Computed values

formula & symmetry & case & theory & remark & result & measured \\
\hline
InKS2 & R-3m, no. 166 & - & HSE06+D3 & - & ΔH_f -1.13 eV/atom & - \\
SrMgSi & Pnma & gap: HSE06, wavelength: 589, thickness: 500 & r²SCAN with independent particles and HSE06's gap, at long wavelengths & - & zero-frequency IPA refractive index n(0) 3.97; IPA birefringence Δn(0) in the static limit 0.296 & - \\
yttrium sesquichloride & C2/m, no. 12 & - & Boltzmann transport with scattering in proportion to the density of states (r²SCAN's bands fitted to HSE06's, with spin-orbit coupling) & - & Seebeck coefficient at 600 K and an electron concentration of 10²⁰ cm⁻³ with a scattering rate proportional to the density of states -264 μV/K; Seebeck coefficient at 600 K and a hole concentration of 10²⁰ cm⁻³ (scattering rate proportional to the DOS) 413 μV/K & - \\
Cu4Nd3Sn4 & Immm, no. 71 & - & r²SCAN & 4f moments left out & magnetic moment per atom 0.00 μB per atom & - \\
BiPd2Sb & P-6m2, no. 187 & - & r²SCAN & - & cell volume per atom 21.6 Å3/atom & - \\
AlF6KMg & Imma, no. 74 & - & r²SCAN, of the electrons alone, at long wavelengths & - & refractive index 1.358; optical birefringence 0.005 & - \\
lead bismuth oxyiodide & Cmcm, no. 63 & - & HSE06 & - & magnetic moment per atom 0.00 μB per atom & - \\
BaH2N2Ra & P4mm, no. 99 & - & PBEsol & - & ΔH_f -0.61 eV/atom & - \\
BrSZr & Pmmn, no. 59 & - & rev-vdW-DF2 & - & magnetic moment per atom 0.00 μB per atom & - \\
BaCuFSe & P4/nmm, no. 129 & - & r²SCAN+rVV10 & - & cell volume per atom 20.1 Å3/atom & - \\
LiH & Fm-3m & temperature: 600, bands: hse06, doping: 20 & Boltzmann transport with scattering in proportion to the density of states (r²SCAN's bands fitted to HSE06's, with spin-orbit coupling) & - & Seebeck coefficient at 600 K and an electron concentration of 10²⁰ cm⁻³ with a scattering rate proportional to the density of states -156 μV/K; Seebeck coefficient at 600 K and a hole concentration of 10²⁰ cm⁻³ (scattering rate proportional to the DOS) 266 μV/K & - \\
Ta3O7 & I-4m2 & - & r²SCAN & - & cell volume per atom 13.6 Å3/atom & - \\
B2 LuMg & - & - & anisotropic Eliashberg theory in PBEsol & - & superconducting critical temperature T_c (anisotropic Migdal–Eliashberg) 0.2 K & - \\
Ge2InY2 & P4/mbm, no. 127 & - & r²SCAN & - & reflectance at 250 nm 56 %; visible light transmittance of a film 10 nm thick 23 % & - \\
lead bromide & Pnnm, no. 58 & - & HSE06 & - & calculated band-gap energy 3.31 eV & PbBr2 (Pnma): band gap 4.1 eV (8 K, two-photon excitation spectroscopy) \\
AgF5Ge & I-4, no. 82 & - & r²SCAN+rVV10 & - & cell volume per atom 13.8 Å3/atom & - \\